Task: estimate the GFN1-xTB (tight binding) result for In3GaPAs3 [R3m] (-1.5% uniaxial strain along [11-20]).
Answer: volume 26.1 Å3/atom

Q: What does DFT-r2SCAN give for γ-HMnO2 [P2_1/c, no. 14] (remark: not the ground state)?
A: The volume is 8.4 Å3/atom.
In the lab, HMnO2 (P21/c) shows a volume of 8.45 Å³/atom (diffraction).

Task: estimate the DFT-PBE result for Cs2WI6 [Fm-3m, no. 225].
Answer: near-Fermi-level density of states (DOS, window half-width ≈ 0.2 eV) 1.288 states/eV per atom, G_Hill 4.16 GPa, E_Hill 10.67 GPa, C11 11.94 GPa, C12 6.39 GPa and C44 5.45 GPa

Task: estimate the SevenNet-l3i5 (machine-learned potential) result for In2Ga3AlN6 [P3m1].
Answer: C44 58.45 GPa, νH 0.298, hardness (Vickers, empirical estimate) 10.79 GPa, polycrystalline longitudinal sound velocity 6.501 km s⁻¹, shear sound speed (polycrystalline) 3.490 km s⁻¹ and Debye temperature derived from elastic moduli 493.9 K

Q: What does DFT-PBEsol give for hexagonal cadmium telluride [P6_3mc, no. 186] (-1% uniaxial strain parallel to [1-100])?
A: The average electron effective mass is 0.06 mₑ.
Experimentally, unstrained CdTe (F-43m) has an electron mass of 0.1 m_e (298 K).

Q: What does DFT-PBEsol give for ZrTiN2 [C2/m, no. 12]?
A: The unit-cell parameter a is 5.384 Å, the cell parameter along the b axis is 9.346 Å, the unit cell dimension c is 5.371 Å, the mass density is 6.524 g/cc, the mean nearest-neighbour (NN) spacing is 2.147 Å and the β angle of the conventional unit cell is 109.2 degrees.

Q: What does DFT-r2SCAN give for Zn8S5Se3 [P3m1] (+2% uniaxial strain along [1-100])?
A: The average electron effective mass is 0.17 mₑ.

Task: estimate the PBE+D3(BJ) result for MoSeTe [P3m1].
Answer: volume 21.8 Å3/atom

Task: estimate the DFT-PBE result for Hf5C2N3 [C2/m, no. 12] (-4.5% (001) biaxial strain).
Answer: first-shell C bond distance (max.) 2.300 Å and out-of-plane strain ε⊥ for the (001) orientation 2.675 %

Task: estimate the DFT-PBEsol result for NbCo2Cu [P3m1, no. 156].
Answer: net magnetic moment μ 0.74 μB per atom

Q: What does HSE06@PBE give for an atomically thin sheet of germanium disulfide (+3% in-plane uniaxial strain perpendicular to the shortest lattice vector)?
A: The calculated smallest valence-to-conduction band gap at the same k-point is 2.600 eV.

Task: estimate the DFT-PBE result for TiWNi4 [C2/m, no. 12] (+2% (010) biaxial strain).
Answer: unit-cell parameter a 8.733 Å, cell parameter along the b axis 2.689 Å, unit cell dimension c 7.059 Å, mass density 10.21 g/cc, mean nearest-neighbour (NN) spacing 2.576 Å and minimum distance from W to its nearest neighbors 2.597 Å

Q: What does PET-OMat-S (machine-learned potential) give for TiTaCoAl [Pmmm, no. 47] (applied [001]–[100] shear of +1.12%)?
A: The strain energy Es is 0.297 meV/atom and the shear stress is 0.523 GPa.

Q: What does DFT-PBE give for antiperovskite ZnCNi3?
A: The volume is 10.7 Å3/atom.

Q: What does DFT-PBEsol give for SrV2P4O14 [P-1, no. 2] (+1.5% uniaxial strain parallel to [010])?
A: The unit-cell parameter a is 4.803 Å, the cell parameter along the b axis is 7.230 Å, the unit cell dimension c is 7.764 Å, the mass density is 3.473 g/cc, the mean nearest-neighbour (NN) spacing is 1.618 Å and the minimum distance from V to its nearest neighbors is 1.929 Å.

Task: estimate the DFT (LDA) result for ZnGeN2 [P-6m2] (at 12 GPa).
Answer: volume 11.2 Å3/atom
In the lab, ZnGeN2 (Pna21) at ambient pressure shows a volume of 11.40 Å³/atom (diffraction).